First-principles data

SCAN run on KSbS2 in C2/c finished: calculated band gap = 1.74 eV; vs lab value: band gap 1.67 eV (polycrystal, 300 K, database entry flagged as not calculated)
HSE06 run on ZrVSe₂Te₂, freestanding sheet finished: calculated band gap = 0.00 eV
PW91 run on Mo₂Ru₃ in R3̄m, (101̄0) biaxial strain, ε = +2% finished: calculated band gap = 0.00 eV
vdW-DF-C09 run on Zr₆FeTe₂ in P6̄2m, (0001) biaxial strain, ε = -3% finished: calculated band gap = 0.00 eV
PBE run on ordered PbTe₀.₅S₀.₅ in R3̄m, +2% strain along the [112̄0] axis, no transverse cell relaxation finished: calculated band gap = 0.53 eV
PBE run on CdCl2 in P-3m1 finished: calculated band gap = 3.50 eV; vs lab value: CdCl2 (R-3m): band gap 6.4 eV (single crystal, near-normal-incidence reflectance)
PBE+D3(BJ) run on Ga3AlP2Sb2 in Pmm2 finished: calculated band gap = 0.21 eV
HSE06@PBE run on MgZrO₃ in Cm, biaxially strained by -3.6% in the (001) plane, cell otherwise fixed finished: calculated band gap = 4.75 eV